Computed values

Formula & Space group & System & Method & Remark & Result & experiment \\
\hline
HgAu4Hf & C2/m & - & PBEsol & - & average volume per atom 18.3 Å³/atom & - \\
InGaWO6 & P-421m & - & DD-r2SCANH & - & calculated maximum bandgap in the neighbourhood of the Fermi energy 3.581 eV; calculated energy gap between occupied and unoccupied states 3.581 eV & - \\
Bi4ZnMgSr2 (100) & I-4m2 & 9.1 Å slab & r²SCAN & doubtful & electron work function 3.63 eV & - \\
Mo3Ge2Si4 & I4/mmm & Bi substituting for Ge, 25% Bi & SG4 & - & density of electronic states g(E) within roughly 0.4 eV on either side of the Fermi level 0.223 states/eV per atom & - \\
HfIrAl5 & P4/mmm & Ta substituting for Hf, 1 in 4 & LDA & - & density of electronic states g(E) within roughly 0.4 eV on either side of the Fermi level 0.382 states/eV per atom & - \\
SnAuSb & F-43m & - & r²SCAN & - & lattice parameter along the a axis 6.791 Å & - \\
GaMn2Ge (110) & I4mm & 5.7 Å slab & HSE06 & - & net magnetic moment μ 2.03 μB/atom & - \\
Ga3AgSr2 & Fmmm & - & PBEsol & - & density of electronic states g(E) within roughly 0.4 eV on either side of the Fermi level 0.591 states/eV per atom & - \\
Ga4Au2YCa & Amm2 & Ti atom occupying a Ca lattice site (Ti_{Ca}), 1/4 substitution & r²SCAN & - & lattice parameter along the a axis 6.615 Å; b-axis lattice constant 4.447 Å; cell length c 10.25 Å; average distance from the dopant site to its 17 nearest neighbors 3.237 Å; relative change in mean atomic volume -1.865 % & - \\
Pt2Nb & Immm & Cd atom occupying a Pt lattice site (Cd_{Pt}), 1/18 substitution & r²SCAN & - & lattice parameter along the a axis 2.820 Å; b-axis lattice constant 3.986 Å; cell length c 8.523 Å; average distance from the dopant site to its 12 nearest neighbors 2.859 Å; relative change in mean atomic volume 0.933 % & - \\
TiGeO4 & Pmmm & - & vdW-DF-C09 & - & calculated maximum bandgap in the neighbourhood of the Fermi energy 1.343 eV; calculated energy gap between occupied and unoccupied states 1.343 eV & - \\
RuPbTeO6 & P312 & - & HSE06 & - & calculated maximum bandgap in the neighbourhood of the Fermi energy 1.430 eV; calculated energy gap between occupied and unoccupied states 1.430 eV; largest local spin magnetic moment μ_spin 1.537 μB & - \\
CdMgS2 & P3m1 & neutral Mg on the Cd site (Mg_{Cd}) (site 1 of 2), pure-element reservoirs, 32-atom supercell & PBEsol & - & energy of formation -1.61 eV & - \\
Sn5Ge2Si9 & P1 & neutral Si vacancy (V_{Si}) (site 6 of 9), 32-atom simulation cell & HSE06 & - & calculated energy gap between occupied and unoccupied states 0.000 eV & - \\
scandium(III) selenide (001) & Fddd & 5.7 Å slab & HSE06 & - & EA 3.52 eV & - \\
MoWSe2Te2 & P-3m1 & Nb atom occupying a W lattice site (Nb_{W}), 1/6 substitution & HSE06 & doubtful: it includes the strain energy of another functional's geometry & substitution energy -1.31 eV & - \\
VTa7C8 & P-1 & B atom occupying a C lattice site (B_{C}) (site 4 of 4), 1/16 substitution & N12 & - & density of electronic states g(E) within roughly 0.4 eV on either side of the Fermi level 0.356 states/eV per atom & - \\
BaSrCdPBi (100) & Cmc2_1 & 4.6 Å slab & HSE06 & - & E_vac − E_VBM 3.46 eV & - \\
Ru2MnMo2Ta & I4/mmm & - & r2SCAN+rVV10 & - & density of electronic states g(E) within roughly 0.4 eV on either side of the Fermi level 0.929 states/eV per atom & - \\
HgMgTe2 (100) & Pmn2_1 & 9.2 Å slab & r²SCAN & - & E_vac − E_VBM 5.62 eV & - \\
MoW3 & C2/m & neutral W vacancy (V_{W}) (site 2 of 3), 32-atom simulation cell & r²SCAN & - & average nearest-neighbor outward relaxation at the defect site -0.016 Å; largest displacement magnitude among host-lattice atoms 0.038 Å & - \\
TiNbMo2N4 & P-6m2 & (11-20) surface, 4.3 Å film & BEEF-vdW & doubtful: it includes the strain energy of another functional's geometry & E_surf 2.57 J m⁻² & - \\
In3Ga5P8 & Fmm2 & - & MACE-MPA-0 (machine-learned potential) & - & bulk modulus K 76 GPa & - \\
half-Heusler NiScSb (110) & F-43m & 10.7 Å slab & HSE06 & - & calculated electronic band gap 0.31 eV & bulk NiScSb (F-43m): band gap 0.38 eV (Arrhenius fit of resistivity) \\
Rh3Ru & I4/mmm & neutral Ru on the Rh site (Ru_{Rh}) (site 1 of 2), 32-atom host supercell, Rh-rich regime & PET-OMAD-S (machine-learned potential) & - & energy of formation 0.01 eV & - \\
KAuI4 & P21/c & - & HSE06 & - & smallest interatomic separation 2.638 Å & - \\
Ga3InP3As & Cm & S atom occupying a P lattice site (S_{P}) (site 2 of 4), 1/12 substitution & r²SCAN & doubtful & substitution energy 0.63 eV & - \\
SrLaCoH6 & F-43m & neutral Co vacancy, 36-atom cell & r²SCAN & - & density of electronic states g(E) within roughly 0.4 eV on either side of the Fermi level 0.109 states/eV per atom; near-E_F spin polarization 99.28 %; largest local spin magnetic moment μ_spin 1.185 μB & - \\
MgZr3 & Pmmn & - & PET-OMAD-S (machine-learned potential) & - & lowest Γ-point phonon frequency excluding acoustic modes (imaginary reported as negative) 73.52 cm⁻¹ & - \\
AlAg3 & C2/c & - & r2SCAN+SOC & - & density of electronic states g(E) within roughly 0.4 eV on either side of the Fermi level 0.273 states/eV per atom & - \\
Cu2GeS3 & Cmc21 & - & HISS & - & calculated smallest valence-to-conduction band gap at the same k-point 2.168 eV; hole effective mass m_h* harmonically averaged over directions 0.487 m_0 & Cu2GeS3 (Cc): band gap 1.65 eV (powder, 295 K, quantum-efficiency edge) \\
CsGeBrI2 & P1 & neutral Br self-interstitial (Br_{i}), pure-element reservoirs, 30-atom supercell & HSE06 & doubtful: it includes the strain energy of another functional's geometry & energy of formation 0.71 eV & - \\